Calculations on fluorite-type PbO2 with DFT-PBE yield a volume of 13.2 Å³ per atom. In experiments on PbO2 (P42/mnm), the volume is 13.88 Å³/atom (diffraction).
With DFT-r2SCAN, we obtain for hexagonal La1 Pt3 Zn2 (space group P6/mmm) a volume of 18.0 Å³ per atom.
Calculations on tetragonal La1 Ni1 Si1 (space group P4/nmm) with r²SCAN+rVV10 yield a volume of 19.8 Å³ per atom.
With vdW-DF-cx, we obtain for Cs2WBr6 (space group Fm-3m) a volume of 33.0 Å³ per atom. Experiment gives Cs2WBr6 (Fm-3m) a volume of 34.34 Å³/atom (diffraction).
Calculations on rhombohedral Au1 La1 O2 (space group R-3m) with r²SCAN+rVV10 yield a volume of 19.2 Å³ per atom.
With DFT-r2SCAN, we obtain for Sr3O(CO4) (space group Pnma) (no spin) a volume of 13.5 Å³ per atom.
Calculations on tetragonal Cu4 Sb1 V1 (space group P4/mmm) with DFT-r2SCAN yield a volume of 13.5 Å³ per atom.
Calculations on NaTa3N4 (space group P-3m1) with DFT-PBE yield a volume of 11.4 Å³ per atom.